Computed values

With HSE, we obtain for K3Pa2NpN6 (space group C2/m) a theoretical band gap of 2.66 eV.
Calculations on ZrPd2Zn (space group Pmmn) with r²SCAN yield a unscreened plasma energy of free electrons of 4.19 eV, a least unscreened plasma energy over polarisations of 4.00 eV, a lowest plasmon of 13.11 eV, a sunlight absorbed by an opaque piece of 45 %, a daylight through a 10 nm film of 23 % and a width of hyperbolic range of 0.00 eV.
Calculations on AgZnAl2 (space group R3m) with r²SCAN yield an electrons per atom (filled shells, Ag 4d) of 9.8, a band centre from the Fermi level (filled shells, Ag 4d) of -5.65 eV, an electrons per atom (filled shells, Zn 3d) of 10, a band centre from the Fermi level (filled shells, Zn 3d) of -7.91 eV, an electrons per atom (filled shells, Al 3p) of 2.3 and a band centre from the Fermi level (filled shells, Al 3p) of -4.42 eV.
With r²SCAN, we obtain for TmPaN2Se (space group I4mm) a distance to the next valence band of 0.00 eV.
With r²SCAN, we obtain for Sr4AlSn3 (space group Pmm2) a unscreened plasma energy of free electrons of 2.06 eV, a least unscreened plasma energy over polarisations of 0.59 eV, a lowest plasmon of 10.94 eV, a sunlight absorbed by an opaque piece of 59 %, a daylight through a 10 nm film of 27 % and a width of hyperbolic range of 0.40 eV.
With HSE, we obtain for In4SeS5 (space group Pmmn) a theoretical band gap of 1.27 eV.
With r²SCAN, we obtain for Rb2AmTe3O12 (space group R-3m) a nearest neighbours (Te–O) of 1.88 Å, a nearest neighbours (Am–O) of 2.19 Å and a nearest neighbours (Rb–O) of 3.14 Å.
Calculations on Ti3VS4 (space group P2/m) with r²SCAN yield a plasma frequency of 2.51 eV, a rms Fermi velocity of 2.56 ×10⁵ m/s, a resistivity times mean free path of 21.6 ×10⁻¹⁶ Ω m², a lowest plasma frequency of 2.27 eV, a highest plasma frequency of 2.70 eV and a resistivity times mean free path along best axis of 18.6 ×10⁻¹⁶ Ω m².
Calculations on C8H13NO7 (space group P-1) with r²SCAN+rVV10 yield an electron density of states mass of 8.3 m_e, an effective density of conduction states at 300 K of 6e+20 per cm³, a distance to the next conduction band of 0.10 eV, a hole mass of 8.3 m_e, a hole density of states mass of 9.9 m_e and an effective density of valence states at 300 K of 7.8e+20 per cm³.
Calculations on YPdAu2 (space group Pmmn) with r²SCAN yield an absorption of a small sphere in water (400 to 700 nm) of 18 μm²/μm³ and an absorption of a small sphere in water (700 to 1350 nm) of 6.2 μm²/μm³.
With GW (G0W0 from r²SCAN), we obtain for wolframite-type ScNbO4 (space group P2/c) a theoretical least direct gap of 5.52 eV, a quasiparticle weight at valence top of 0.75, a quasiparticle weight at conduction bottom of 0.79, a theoretical band gap with spin-orbit coupling of 5.48 eV and a theoretical least direct gap with spin-orbit coupling of 5.52 eV. In experiments on it, the band gap is 4.8 eV (monoclinic wolframite-type, powder, UV-vis diffuse reflectance).
With r²SCAN+rVV10, we obtain for Cs4GeS4 (space group P42/nmc) a band centre from the valence band top (filled shells, S 3p) of -1.10 eV.
With r²SCAN, we obtain for AuInSn (space group P-1) a states at the Fermi level per eV per atom of its element (Au 5d) of 0.077, a states at the Fermi level per eV per atom of its element (In 5s) of 0.12, a states at the Fermi level per eV per atom of its element (In 5p) of 0.23, a states at the Fermi level per eV per atom of its element (Sn 5s) of 0.11 and a states at the Fermi level per eV per atom of its element (Sn 5p) of 0.25.
With r²SCAN+U, we obtain for FrNiGaF6 (space group Imma) a formation energy of -2.81 eV per atom.
Calculations on Ti4CN3 (space group R-3m) with r²SCAN yield a states at the Fermi level of 0.35 per eV per atom.
Calculations on Mg4Rh (space group Pbam) with r²SCAN yield a unscreened plasma energy of free electrons of 5.69 eV, a least unscreened plasma energy over polarisations of 5.27 eV, a lowest plasmon of 11.25 eV, a plasmonic quality −ε1/ε2 at 633 nm of 0.53, a sunlight absorbed by an opaque piece of 29 % and a daylight through a 10 nm film of 30 %.
With r²SCAN+rVV10, we obtain for RbHgSbCl6 (space group P312) a hole mass (in the ab plane) of 18 m_e and a hole mass (along c) of 6.5 m_e.
Calculations on Ni4Rh2Zn (space group C2/m) with r²SCAN yield a states at the Fermi level of 0.80 per eV per atom.
Calculations on CaNi6Si4 (space group P-6m2) with r²SCAN yield a states at the Fermi level of 0.45 per eV per atom.
With r²SCAN, we obtain for SrMg5In7 (space group Imm2) a width of hyperbolic range of 0.00 eV and a mean interband ε2 from 800 to 2500 nm of 69.
With r²SCAN+U shifted to the HSE06 gap, we obtain for Ni(NO3)2 (space group Pmn21) an onset of direct absorption at 1 per μm of 4.71 eV, a theoretical onset above band gap of 0.08 eV, an onset of direct absorption at 10 per μm of 5.50 eV, a direct absorption at 589 nm of 0.00 per μm and an efficiency of an ideal solar cell 0.5 μm thick by direct absorption of 0.0 %.
With r²SCAN, we obtain for La4RuAg (space group C2/c) a states at the Fermi level per eV per atom of its element (La 5d) of 1.15, a states at the Fermi level per eV per atom of its element (La 4f) of 0.094, a states at the Fermi level per eV per atom of its element (Ru 4d) of 0.21 and a states at the Fermi level per eV per atom of its element (Ag 4d) of 0.060.
With r²SCAN, we obtain for BaNi2Ge2 (space group C2/m) an electrons per atom (filled shells, Ba 5p) of 6.0, a band centre from the Fermi level (filled shells, Ba 5p) of -13.70 eV, an electrons per atom (filled shells, Ni 3d) of 8.9, a band centre from the Fermi level (filled shells, Ni 3d) of -1.97 eV, an electrons per atom (filled shells, Ge 4s) of 1.6 and a band centre from the Fermi level (filled shells, Ge 4s) of -8.72 eV.
With r²SCAN, we obtain for Ba2MgAu3Ga4 (space group P-4m2) a formation energy of -0.56 eV per atom.